Computed values

Compound, Symmetry, Method, Result, experiment
PdIn, No. 221, GGA-PBEsol, lowest principal resistivity ρ_min at 300 K (phonon scattering only) 11.90 μΩ·cm; ratio of the largest to the smallest principal resistivity 1.00; ρph(77 K) from Ziman's resistivity formula 2.65 μΩ·cm; phonon-limited TCR at 300 K 0.34 % per K; Drude transport lifetime τtr at T = 300 K 6.8 fs; plasma frequency (PBEsol) 7.80 eV, -
AlTaO4, Cmmm, r²SCAN, V/N 10.3 Å3/atom, AlTaO4 (C2/m): volume = 11.73 Å³/atom (diffraction)